DFT results

oxammite (C$_{2}$H$_{10}$N$_{2}$O$_{5}$)
functional: PET-MAD-S 1.6+D3(BJ) (machine-learned potential)
volume: 7.8 Å³/atom
measured: volume = 8.30 Å³/atom (diffraction)

Zr$_{2}$CuAsP in P3m1, at a pressure of 10 GPa
functional: PBEsol
volume: 15.8 Å³/atom